Calculated properties

Q: What does PBEsol, at 300 K with vibrations give for PaNi2 intermetallic (Fd-3m, cubic)?
A: The PBEsol volume at 300 K including vibrational effects is 14.59 Å3/atom.

Task: estimate the r²SCAN+rVV10 result for the calcium telluride CaTe3 (P2, monoclinic) (spin-unpolarized).
Answer: theoretical minimum direct band gap 0.73 eV

Task: estimate the DFT (PBEsol) result for Au3Cd intermetallic (P6_3/mmc, hexagonal).
Answer: V/N 17 Å3/atom
Experiment gives Au3Cd (P4/mmm) a volume of 17.46 Å³/atom (diffraction).

Task: estimate the r2SCAN meta-GGA result for the manganese iron boride Mn2Fe3B4 (Immm, orthorhombic).
Answer: theoretical Eg 0.0 eV

Task: estimate the r2SCAN meta-GGA result for the calcium thorium beryllium silicide CaThBe2Si2 (Pmma, orthorhombic) (spin-unpolarized).
Answer: V/N 19 Å3/atom

Task: estimate the DFT (PBEsol) result for Ta4SiP (P4/mcc, tetragonal).
Answer: density 13.97 g cm⁻³ and Fermi-level density of states 0.67 per eV per atom

Task: estimate the r2SCAN meta-GGA result for lanthanum sulfobromide (P2_1/c, monoclinic) (remark: without LO-TO splitting).
Answer: highest optical phonon frequency at Γ 304 cm⁻¹

Q: What does r²SCAN+U give for orthorhombic dysprosium orthochromite?
A: The m*_DOS,e is 3.88 m0, the minimum energy separation to the next conduction band for states near the CBM is 0.00 eV, the electron effective mass in the lightest direction is 1.20 m0, the largest principal value of the conduction-band effective mass tensor is 1.65 m0, the energy separation to the next conduction band at the CBM is 0.03 eV and the DOS effective mass md* for holes is 7.65 m0.